sodium indium selenide NaInSe2 (I4/mcm, #140) | PET-OMAD-S (machine-learned potential) | cell volume per atom: 24.6 Å3/atom [measured: NaInSe2 (R-3m): volume = 23.79 Å³/atom (diffraction)]
intermetallic SrRh2 (Fd-3m, #227) | DFT-PBEsol | density: 8.790 g/cm3 | average nearest-neighbour interatomic distance: 2.851 Å | a-axis lattice constant: 7.626 Å | mean distance d_avg of the 6 nearest atoms from the Rh site: 2.696 Å [measured: density = 8.605 g/cm³ (Cu2Mg type (C15)), a = 7.707 Å (cubic Laves phase C15 (MgCu2 type), 300 K, powder XRD)]
AlB2-type HfB2 | DFT-PBE | (ρλ)_c: 22.66 10⁻¹⁶ Ω m²
β-tin Si | DFT-PBEsol | density: 3.102 g/cm3 | average nearest-neighbour interatomic distance: 2.480 Å | a-axis lattice constant: 4.784 Å | unit cell dimension c: 2.628 Å | minimum distance from Si to any other atom: 2.480 Å [measured: Si (diamond, Fd-3m): density = 2.329 g/cm³ (300 K)]
GeSiC2 (R3m, #160), (11-20)-plane biaxial strain: -2.4% | GFN1-xTB (tight binding) | cell volume per atom: 11.8 Å3/atom
NaCl-type LiI, at a pressure of 0.5 GPa | PET-OMAD-S (machine-learned potential) | cell volume per atom: 25.1 Å3/atom [measured: LiI (Fm-3m) at ambient pressure: volume = 27.00 Å³/atom (diffraction)]
BAlP2 (P3m1, #156) | mBJ | electron effective mass: 0.32 m_e
α-GeTe (R3m), -2% biaxial strain in the (0001) plane | GW (G0W0 from PBE) (remark: doubtful: the gap is so narrow that the bands may be crossed or inverted) | calculated minimum direct band gap: 0.440 eV